DFT results

As measured, Sb2Se3 (Pnma) has an electron affinity of 4.15 eV. With PBE0@PBE, we obtain for a sheet of Sb2Se3 [Pnma] (1 layer) an E_vac − E_CBM of 3.84 eV.
With DFT-PBEsol, we obtain for the ordered GaP0.8As0.2(010) surface [Cm] (3.9-Å-thick slab) an E_vac − E_CBM of 3.80 eV.
Experimentally, the (110) surface of InP (F-43m) has an electron affinity of 4.4 eV ((110) face, derived from the photoelectric threshold). Calculations on the cubic indium(III) phosphide(110) surface [F-43m] (6.3-Å-thick slab) with DFT-PBEsol yield an E_vac − E_CBM of 4.71 eV.
Calculations on the ferroelectric sodium nitrite(010) surface (8.1-Å-thick slab) with DFT-PBE yield an E_vac − E_CBM of 4.44 eV.
With HSE06@PBE, we obtain for an isolated sheet of 2H-gallium(II) sulfide (4-layer slab) an E_vac − E_CBM of 3.74 eV.
With DFT-PBE, we obtain for the CdSiN2(11-20) surface [R3m] (4.8-Å-thick slab) an E_vac − E_CBM of 4.65 eV.
Measurements on SnO (P4/nmm) find an electron affinity of 3.8 eV (printed film about 4 nm thick, UPS). Calculations on an isolated sheet of α-stannous oxide (2-layer slab) with DFT-PBEsol yield an E_vac − E_CBM of 3.60 eV.
Calculations on the antifluorite lithium selenide(111) surface (10.3-Å-thick slab) with SCAN yield an E_vac − E_CBM of 1.04 eV.
With LAK, we obtain for the SnPbSeTe(100) surface [P4/nmm] (6.6-Å-thick slab) an E_vac − E_CBM of 3.91 eV.
Calculations on the GaAl4As3Sb2(11-20) surface [R3m] (4.2-Å-thick slab) with DFT (LDA) yield an E_vac − E_CBM of 3.82 eV.
With LAK, we obtain for the (110) surface of TiCoBi [F-43m] (8.4 Å film) an E_vac − E_CBM of 3.85 eV.
Experimentally, LiNbO3 (R3c) has an electron affinity of 1.5 eV. With DFT (LDA), we obtain for the (0001) surface of ilmenite-type LiNbO3 [R-3] (4.7 Å film) an E_vac − E_CBM of 2.92 eV.
With HSE06@PBE, we obtain for the wurtzite magnesium selenide(11-20) surface [P63mc] (8.4-Å-thick slab) an E_vac − E_CBM of 3.11 eV.
Calculations on the yttrium tantalate(100) surface [P21] (10.2-Å-thick slab) with DFT-PBE yield an E_vac − E_CBM of 3.78 eV.
Calculations on the CuPt-ordered In0.5Ga0.5As(11-20) surface (8.3-Å-thick slab) with DFT-PBEsol yield an E_vac − E_CBM of 3.94 eV.
In experiments on CdTe (F-43m), the electron affinity is 4.28 eV (p-type). With PBE0@PBE, we obtain for the wurtzite cadmium telluride(10-10) surface [P63mc] (4.0-Å-thick slab) an E_vac − E_CBM of 3.04 eV.
Calculations on an isolated sheet of ε-gallium(II) telluride (1-layer) with PBEsol+D3 yield an E_vac − E_CBM of 3.70 eV.
With HSE06@PBE, we obtain for a sheet of MgCdCl4 [C2/m] (1 layer) an E_vac − E_CBM of 3.28 eV.
With HSE06@PBE, we obtain for the wurtzite magnesium telluride(10-10) surface (12.0-Å-thick slab) an E_vac − E_CBM of 3.12 eV.
With DFT (LDA), we obtain for the ordered PbS0.5Se0.5(11-20) surface [R-3m] (8.6-Å-thick slab) an E_vac − E_CBM of 3.81 eV.
With DFT-r2SCAN, we obtain for an isolated sheet of CdI2-type hafnium disulphide (4-layer slab) an E_vac − E_CBM of 5.22 eV.
With DFT-PBE, we obtain for an isolated sheet of SnGeSeTe [Pmc21] (2-layer slab) (remark: doubtful) an E_vac − E_CBM of 3.42 eV.
Calculations on the (111) surface of diamond cubic Si [Fd-3m] (9.4 Å film, hydrogen-capped) with DFT-r2SCAN yield an E_vac − E_CBM of 3.64 eV.
Calculations on a neutral Se vacancy defect (Vac_Se) in a sheet of platinum diselenide (36-atom supercell) with DFT-HSE06 (remark: doubtful) yield an E_vac − E_CBM of 4.66 eV.
With rev-vdW-DF2, we obtain for an isolated sheet of GeSb2Se2Te2 [R3m] (2-layer slab) (remark: doubtful) an E_vac − E_CBM of 4.89 eV.
Calculations on the (100) surface of AlB2N3 [Imm2] (8.2 Å film) with DFT (LDA) yield an E_vac − E_CBM of 3.61 eV.
With DFT-PBE, we obtain for an isolated sheet of Hf3S4Se2 [Cm] (1-layer) (remark: doubtful) an E_vac − E_CBM of 5.13 eV.
Calculations on the Sc2Sb2SeTe5(010) surface [Cm] (4.0-Å-thick slab) with DFT-PBE yield an E_vac − E_CBM of 3.99 eV.
With PBE+D3, we obtain for a sheet of MgSn3O4 (remark: doubtful) an E_vac − E_CBM of 2.49 eV.
Calculations on an isolated sheet of ordered SnSe1.25S0.75 [Cm] (1-layer) with HSE06@PBE (remark: doubtful) yield an E_vac − E_CBM of 5.07 eV.
With DFT-r2SCAN, we obtain for the Li2MgZrO4(100) surface [I-4m2] (4.2-Å-thick slab) an E_vac − E_CBM of 1.16 eV.
With DFT-HSE06, we obtain for an isolated sheet of Bi2Sb4Te6Se3 an E_vac − E_CBM of 4.51 eV.